Calculated properties

SnO2 (tin dioxide) in I-42d by DFT (r2SCAN) -> computed smallest direct gap 2.938 eV; vs expt.: SnO2 (P42/mnm): band gap 3.7 eV (n-type)
GaBNP in P3m1, +1.2% biaxial strain in the (0001) plane by HSE06@PBE -> computed smallest direct gap 1.291 eV
ordered Cd0.5Zn0.5Se in R3m by optB88-vdW -> computed smallest direct gap 0.472 eV; vs expt.: Cd0.5Zn0.5Se (alloy, F-43m): band gap 2.1 eV (experimental value quoted from Adachi's 2009 compilation)
rocksalt potassium iodide, at 1 GPa by MS2 -> computed smallest direct gap 4.858 eV; vs expt.: KI (rocksalt, Fm-3m) at ambient pressure: band gap 6.0 eV
cubic boron arsenide in F-43m, +2.4% biaxial strain in the (111) plane, other dimensions held by DFT (PBE) -> computed smallest direct gap 3.037 eV; vs expt.: unstrained BAs (F-43m): smallest direct gap 4.12 eV (298 K, ellipsometry)
Cd2ZnTe3 in I-4m2 by MS2 -> computed smallest direct gap 1.109 eV
B3 beryllium selenide, at 6 GPa by TASK -> computed smallest direct gap 6.442 eV; vs expt.: BeSe (zincblende, F-43m) at ambient pressure: smallest direct gap 5.5 eV (direct gap at zone centre)
zincblende aluminum phosphide in F-43m, +3.6% shear strain between [110] and [001] by DFT (PBE) -> computed smallest direct gap 3.027 eV; vs expt.: unstrained AlP (zincblende, F-43m): smallest direct gap 3.62 eV (298 K)
ordered Hf0.5Ti0.5O2 in I41/amd by hybrid DFT (HSE06) -> computed smallest direct gap 5.259 eV
KYS2 in R-3m, -0.75% biaxial strain in the (0001) plane by HSE06@PBE -> computed smallest direct gap 4.055 eV
ZnBeS2 in P3m1, +3% biaxial strain in the (0001) plane, other dimensions held by HSE06@PBE -> computed smallest direct gap 4.316 eV
orthorhombic silicon disulfide in Ibam, +2.4% uniaxial strain along [100] by HSEsol -> computed smallest direct gap 4.062 eV
cubic magnesium silicide by HSE03 -> computed smallest direct gap 2.414 eV; vs expt.: smallest direct gap 2.17 eV (roughly, at 77 K, by reflectivity)
CdHgSeTe in R3m by r2SCAN0 -> computed smallest direct gap 1.268 eV
c-boron nitride by DFT (PBE) -> computed smallest direct gap 8.782 eV; vs expt.: BN (hexagonal (layered), P63/mmc): smallest direct gap 6.42 eV (film, 300 K, photocurrent excitation spectroscopy)
antifluorite potassium telluride by HSE06@PBE -> computed smallest direct gap 3.022 eV